| crystal | symmetry | case | method | result | experiment |
|---|---|---|---|---|---|
| monoclinic CaGe₂O₅ | - | -1% (001) biaxial strain | r2SCAN | calculated smallest direct gap 3.603 eV | - |
| MgZn2Te3 | P-4m2 | - | HSE06 | calculated smallest direct gap 2.453 eV | - |
| GaAuScLi | F-43m | - | AM05 | calculated smallest direct gap 1.161 eV | - |
| SnHfO₄ | P2₁/m | - | DD-r²SCANH | calculated smallest direct gap 5.237 eV | - |
| Sr2Ta2O7 | Cmcm | - | RS-DDH | calculated smallest direct gap 5.169 eV | band gap 4.6 eV |
| Pb₂ScLiO₆ | R3 | uniaxial [11-20] strain of -0.8% | PBEsol | calculated smallest direct gap 1.246 eV | - |
| Ca2PdH4 | I4/mmm | - | HSE06 | calculated smallest direct gap 1.345 eV | - |
| BiNbBaO₆ | P312 | - | r²SCAN0+SOC | calculated smallest direct gap 4.096 eV | - |
| Au₂KCs₃P₂ | Pm | - | DSH+SOC | calculated smallest direct gap 1.804 eV | - |
| Al₃In₄N₇ | R3m | - | r2SCAN | calculated smallest direct gap 0.766 eV | - |
| Ga₂InSb₃ | I-4m2 | - | HSE06 | calculated smallest direct gap 0.422 eV; hole mass (harmonic mean over directions) 0.060 m_e | - |
| Cd₂OSe | Pnma | - | PBE0-1/3 | calculated smallest direct gap 1.584 eV | - |
| Cd₂SSe | P6₃mc | - | AK13 | calculated smallest direct gap 2.259 eV | - |
| silver gallate | I-42d | uniaxial [110] strain of +1.2% | HSE06 | calculated smallest direct gap 1.776 eV; energy relative to the unstrained cell 0.480 meV/atom; uniaxial stress, positive in tension 0.922 GPa | unstrained AgGaO2 (β, cristobalite structure, Pna21): band gap 2.18 eV |
| ZnGa2Se4 | I-42m | on the lattice of ZnIn2Se4 | HSE06 | calculated smallest direct gap 1.575 eV | unstrained ZnGa2Se4 (defective stannite, I-42m): band gap 2.32 eV (single crystal, 298 K, optical absorption) |
| AlAuSSe | I2₁2₁2₁ | - | DD-r²SCANH | calculated smallest direct gap 2.414 eV | - |